Calculated properties

With r2SCAN, we obtain for tetragonal Mg$_{5}$Y (P4/mmm) a volume per atom of 24 Å³ per atom. With N12, we obtain for orthorhombic Ta$_{6}$CN$_{5}$ (Amm2) a volume per atom of 11 Å³ per atom. Measurements on AgBr (Fm-3m) find a volume of 24.07 Å³/atom (diffraction). Calculations on tetragonal AgBr (P4$_{2}$/mnm) with PBEsol yield a volume per atom of 30 Å³ per atom. Calculations on orthorhombic PtBiTe (Pmn2$_{1}$) with MACE-MPA-0 (machine-learned potential) yield a volume per atom of 27 Å³ per atom. With optPBE-vdW, we obtain for orthorhombic Ge$_{2}$SiC (Pmm2) (+3% biaxial strain in the (001) plane) (remark: doubtful: the k-mesh, or the interpolation on it, may be too coarse) a volume per atom of 17 Å³ per atom. Calculations on Mg6NiPtPd4 (I4/mmm) (-0.8% uniaxial strain along [001]) with r2SCAN yield a volume per atom of 15 Å³ per atom. Calculations on monoclinic Cs$_{2}$CaMg$_{2}$S$_{4}$ (C2/m) with PBEsol yield a volume per atom of 27 Å³ per atom. Calculations on monoclinic InAl$_{2}$As$_{2}$Bi (Pm) with r2SCAN yield a volume per atom of 27 Å³ per atom.